Task: estimate the GGA-PBEsol result for SrNiO2 [Cmcm].
Answer: unit-cell edge length a 3.661 angstrom, lattice parameter b 16.12 angstrom, unit-cell edge length c 3.707 angstrom, density 5.414 g/cm^3, ⟨dNN⟩ 2.015 angstrom and closest atom–atom distance 1.865 angstrom
Measurements on it find a = 3.581, b = 16.362, c = 3.915 Å (diffraction, on the paper's own axes).

Q: What does GGA-PBEsol give for TaVWSi6 [I4mm]?
A: The unit-cell edge length a is 3.191 angstrom, the unit-cell edge length c is 23.76 angstrom, the density is 8.020 g/cm^3, the ⟨dNN⟩ is 2.565 angstrom and the closest atom–atom distance is 2.484 angstrom.

Q: What does GGA-PBEsol give for CaHfO2F2 [R3m]?
A: The unit-cell edge length a is 3.668 angstrom, the unit-cell edge length c is 18.54 angstrom, the density is 6.655 g/cm^3, the ⟨dNN⟩ is 2.139 angstrom and the Ca–neighbour distance averaged over the 8 closest atoms is 2.390 angstrom.

Task: estimate the GGA-PBEsol result for Si substituting for Ga (site 2 of 4) in Ga4AlN5 [R3m] (1 in 16).
Answer: unit-cell edge length a 3.160 angstrom, unit-cell edge length c 38.68 angstrom, mean dopant–neighbour distance over the 4 closest atoms 1.794 angstrom and volume change per atom -0.296 %

Task: estimate the r²SCAN result for a Ga dopant on an In site (Ga_{In}) (next to 1 As and 3 P) in In₆P₅As [C222] (1 in every 12 substituted).
Answer: unit-cell edge length a 5.906 angstrom, lattice parameter b 17.68 angstrom, unit-cell edge length c 5.906 angstrom, mean dopant–neighbour distance over the 4 closest atoms 2.426 angstrom and volume change per atom -1.904 %

Q: What does r2SCAN+D3(BJ) give for Cl substituting for S (next to 1 Mo and 2 Ta) in Ta2WMoS8 [Pmm2] (12.5% Cl)?
A: The unit-cell edge length a is 3.235 angstrom, the lattice parameter b is 12.30 angstrom, the unit-cell edge length c is 5.620 angstrom, the mean dopant–neighbour distance over the 3 closest atoms is 2.509 angstrom and the volume change per atom is -0.344 %.

Q: What does LDA give for PbSnTe2 [R-3m]?
A: The unit-cell edge length a is 4.464 angstrom, the unit-cell edge length c is 21.91 angstrom, the density is 7.656 g/cm^3, the ⟨dNN⟩ is 3.142 angstrom and the closest atom–atom distance is 3.126 angstrom.

Q: What does GGA-PBEsol give for substitutional Br (Br_{Te}) in trigonal tellurium [P3₂21] (1 in every 27 substituted)?
A: The unit-cell edge length a is 4.291 angstrom, the unit-cell edge length c is 5.996 angstrom, the mean dopant–neighbour distance over the 2 closest atoms is 3.149 angstrom and the volume change per atom is -0.363 %.